Computed values

Crystal & Symmetry & System & Method & Remark & Result & measured \\
\hline
NaGaH$_2$ & No. 63 & - & r2SCAN & - & heat of formation -0.22 eV atom⁻¹ & - \\
alpha-cadmium indium selenide & - & - & HSEsol & - & theoretical band gap E$_g$ 1.76 eV & band gap 1.55 eV (photocurrent spectral response in a photoelectrochemical cell) \\
Cs2Li2HfTe4 & C222 & gap: HSE06, wavelength: 589, thickness: 500 & r2SCAN+rVV10 with independent particles and HSE06's gap & - & ε$_∞$ (IPA) 4.96 & - \\
Cs$_2$NiSe$_4$ & No. 12 & - & r2SCAN+rVV10 & - & crystal density 4.76 g cm⁻³; E$_{hull}$ (compound itself excluded from the hull) 12 meV/atom; E$_{coh}$ per atom 3.29 eV atom⁻¹ & - \\
sodium nitrite (NaNO$_2$) & No. 15 & - & r2SCAN & - & heat of formation -0.93 eV atom⁻¹ & NaNO2 (Imm2): formation enthalpy -358.7 kJ/mol (298 K) \\
VS & I41md & - & PBE & - & magnetization M 0.00 μ_B/atom & - \\
Li$_4$NCl & No. 166 & - & HSE06 & - & theoretical band gap E$_g$ 2.86 eV & - \\
Li$_2$YScO$_4$ & No. 13 & - & r2SCAN, harmonic & - & r2SCAN-calculated lowest optical vibrational frequency at Γ (minus sign for imaginary modes) 66 cm^-1; max. phonon frequency at q = 0 (r2SCAN, without NAC) 675 cm^-1; r2SCAN frequency of the softest cell-doubling mode (imaginary shown as negative) -12 cm^-1; phonon cutoff frequency from r2SCAN 739 cm^-1 & - \\
Rb2PdI5Br & P4212 & - & HSE06 & - & theoretical band gap E$_g$ 0.73 eV & - \\
TiSBr & No. 216 & - & r2SCAN+rVV10 & - & theoretical band gap E$_g$ 0.15 eV & - \\
K$_3$Mn$_2$P$_2$F & No. 44 & - & r2SCAN & - & highest magnetic moment on any atom 3.85 Bohr magnetons; J$_s$ 0.00 T; ferromagnetic stabilization energy relative to the lowest competing magnetic order -480 meV per magnetic atom & - \\
K$_2$MnPdCl$_6$ & No. 14 & - & r2SCAN+U & - & heat of formation -1.55 eV atom⁻¹ & - \\
(C$_2$H$_4$O)(Br$_2$) & No. 2 & - & r2SCAN+D4 & - & crystal density 2.50 g cm⁻³; E$_{hull}$ (compound itself excluded from the hull) 238 meV/atom & - \\
Mn$_3$As & No. 63 & transition: Néel & PBE linear response & - & Curie-Weiss temperature from linear response -1933 K & - \\
OsIrB2 & Pmm2 & - & r2SCAN & - & incompressibility 349 GPa & - \\
CON2S2 & P21/m & - & r2SCAN+D4 & - & theoretical band gap E$_g$ 1.51 eV & - \\
KBaLaVO$_5$ & No. 85 & - & r2SCAN & - & highest magnetic moment on any atom 0.70 Bohr magnetons; J$_s$ 0.00 T; ferromagnetic stabilization energy relative to the lowest competing magnetic order -1 meV per magnetic atom & - \\
Dy$_2$RhAg & No. 225 & - & r2SCAN & 4f moments left out & magnetization M 0.00 μ_B/atom & - \\
BaCaP$_2$S$_6$ & No. 2 & - & PBE & - & cell volume per atom 25.1 A^3/atom & - \\
AgBiTeI2 & P3m1 & - & r2SCAN+D4 & - & cell volume per atom 37.3 A^3/atom & - \\
La$_2$NbSiN$_5$ & No. 46 & - & r2SCAN & - & crystal density 6.43 g cm⁻³; E$_{hull}$ (compound itself excluded from the hull) -11 meV/atom; E$_{coh}$ per atom 6.30 eV atom⁻¹ & - \\
Rb3NaMo2O8 & P-3m1 & - & r2SCAN & - & magnetization M 0.00 μ_B/atom & - \\
hafnium silicate (HfSiO$_4$) & No. 141 & - & r2SCAN & - & crystal density 6.97 g cm⁻³; E$_{hull}$ (compound itself excluded from the hull) -41 meV/atom; E$_{coh}$ per atom 7.19 eV atom⁻¹ & density 6.97 g/cm³ (hafnon, calculated from X-ray cell, synthetic) \\
TaMoSe4 & P-6m2 & - & r2SCAN+rVV10 & - & magnetization M 0.12 μ_B/atom & - \\
MgZr$_2$N$_3$ & No. 71 & - & r2SCAN & - & heat of formation -1.73 eV atom⁻¹ & - \\
NiAuGa$_2$ & No. 164 & - & r2SCAN & - & cell volume per atom 16.1 A^3/atom & - \\
Pr$_2$ScMoO$_6$ & No. 14 & - & r2SCAN & 4f levels left out & theoretical min. direct gap 1.91 eV & - \\
SrCaMn$_2$O$_4$ & No. 166 & - & r2SCAN+U & - & cell volume per atom 13.0 A^3/atom & - \\
TaRe & No. 227 & - & r2SCAN & - & theoretical band gap E$_g$ 0.00 eV & - \\
ScInTe$_3$ & No. 70 & - & r2SCAN & - & heat of formation -0.86 eV atom⁻¹ & - \\
VPd$_3$ & No. 221 & - & PBE & - & highest magnetic moment on any atom 1.57 Bohr magnetons; J$_s$ 0.00 T; absolute value of the spin polarization at E$_F$ 0.0 %; ferromagnetic stabilization energy relative to the lowest competing magnetic order -28 meV per magnetic atom & - \\
Li$_7$Fe$_9$O$_{16}$ & No. 16 & - & r2SCAN+U & - & crystal density 4.59 g cm⁻³; E$_{hull}$ (compound itself excluded from the hull) 13 meV/atom & - \\